Simulation summary

orthorhombic KNa$_2$VO$_3$ (No. 62)
functional: PBE+U
volume: 15.8 Å³/atom

Mg2GeSiO6 (R3), -2.4% biaxial strain in the (0001) plane
functional: rigid-ion Morse (force field)
volume: 9.3 Å³/atom

trigonal Rb$_2$PtC$_2$ (No. 164)
functional: optB88-vdW
volume: 26.5 Å³/atom
observed: volume 26.08 Å³/atom (diffraction)

hexagonal Mg$_2$Pd$_3$O$_8$ (No. 186)
functional: GGA-PBEsol
volume: 11.0 Å³/atom

hexagonal Mn$_2$AsP$_2$ (No. 194)
functional: rev-vdW-DF2
volume: 12.9 Å³/atom

cubic LiIn (No. 221)
functional: GGA-PBE
volume: 20.1 Å³/atom
observed: LiIn (Fd-3m): volume 19.53 Å³/atom (diffraction)

orthorhombic HfTi$_2$VO$_8$ (No. 47), +1% uniaxial strain parallel to [001]
functional: GGA-PBE
volume: 11.1 Å³/atom

orthorhombic SnWO$_5$ (No. 31)
functional: PET-OMAD-S (machine-learned potential)
volume: 14.1 Å³/atom

orthorhombic TiTaNbRu$_3$ (No. 25), pressure: 4 GPa
functional: GGA-PBEsol
volume: 14.8 Å³/atom

trigonal CdZnTe$_2$ (No. 156)
functional: GGA-PBEsol
volume: 31.0 Å³/atom

CuAlO2 (P4/mmm)
functional: PBE+D3(BJ)
volume: 10.5 Å³/atom
observed: CuAlO2 (R-3m): volume 10.04 Å³/atom (diffraction)

orthorhombic TaVN$_2$ (No. 25), -2% uniaxial strain parallel to [100]
functional: revPBE
volume: 9.9 Å³/atom

rhombohedral AgTlSe$_2$ (No. 160)
functional: PET-OMat-S (machine-learned potential)
volume: 30.4 Å³/atom
observed: AgTlSe2 (P-31m): volume 28.01 Å³/atom (diffraction)

cubic Li$_2$O (No. 225), +1% biaxial strain parallel to (111)
functional: LAK
volume: 8.0 Å³/atom
observed: unstrained Li2O (Fm-3m): volume 8.23 Å³/atom (diffraction)

rhombohedral Zn$_2$SeTe (No. 160), -2% uniaxial strain parallel to [0001]
functional: CHGNet 0.3.0 (machine-learned potential)
volume: 26.5 Å³/atom

antifluorite Li$_2$Se (No. 225)
functional: PET-OMat-S (machine-learned potential)
volume: 18.0 Å³/atom
observed: volume 18.05 Å³/atom (diffraction)

orthorhombic HfZrMo$_2$N$_4$ (No. 25)
functional: SevenNet-0 (machine-learned potential)
volume: 11.1 Å³/atom

monoclinic WTi$_3$O$_8$ (No. 12)
functional: CHGNet 0.3.0 (machine-learned potential)
volume: 11.1 Å³/atom

orthorhombic MgZn$_2$O$_3$ (No. 36), -1.5% biaxial strain parallel to (001)
functional: rigid-ion Morse (force field)
volume: 11.7 Å³/atom

Mg4PdZn (C2/m), +0.5% uniaxial strain along [010]
functional: GGA-PBE
volume: 18.7 Å³/atom

cubic Ba$_2$ZrTiO$_6$ (No. 225)
functional: LAK
volume: 14.1 Å³/atom

orthorhombic Ta$_2$O$_5$ (No. 59), +0.75% biaxial strain parallel to (001)
functional: PET-MAD-S 1.6 (machine-learned potential)
volume: 14.0 Å³/atom
observed: unstrained Ta2O5 (Pmmm): volume 12.73 Å³/atom (diffraction)

mixed-valence perovskite AuCsBr3
functional: GGA-PBE
volume: 37.4 Å³/atom

B2 YZn, +2% biaxial strain parallel to (111)
functional: LDA
volume: 21.6 Å³/atom
observed: unstrained YZn (Pm-3m): volume 22.90 Å³/atom (diffraction)